Simulation summary

DFT (PBEsol) run on rhombohedral Ba2AsCl (R-3m) (remark: without LO-TO splitting) finished: highest Γ-point phonon frequency = 150 cm^-1
DFT (r2SCAN) run on Cs4Mg2Zn2As3P (Fmm2) (remark: without LO-TO splitting) finished: highest Γ-point phonon frequency = 299 cm^-1
HSE12 run on V2In3 (C2/m) (remark: without LO-TO splitting) finished: highest Γ-point phonon frequency = 337 cm^-1
DFT (r2SCAN) run on SrAl2O4 (C2), +0.75% biaxial strain in the (010) plane (remark: without LO-TO splitting) finished: highest Γ-point phonon frequency = 918 cm^-1
MACE-MPA-0 (machine-learned potential) run on In2GaN2As (P3m1), +1.5% shear strain between [1-100] and [11-20] (remark: without LO-TO splitting) finished: highest Γ-point phonon frequency = 535 cm^-1
DFT (PBEsol) run on tetragonal ordered In0.5Ga0.25Al0.25Sb (I-42m) (remark: without LO-TO splitting) finished: highest Γ-point phonon frequency = 288 cm^-1
DFT (PBEsol) run on tetragonal VGdO4 (P4/nbm), -3% uniaxial strain along [110] (remark: without LO-TO splitting) finished: highest Γ-point phonon frequency = 803 cm^-1 [experimental value: unstrained VGdO4 (I41/a): highest zone-centre phonon = 830 cm⁻¹ (Raman)]
DFT (r2SCAN) run on tetragonal ordered Mg0.25Zn0.75ZrRh (I4mm) (remark: without LO-TO splitting) finished: highest Γ-point phonon frequency = 316 cm^-1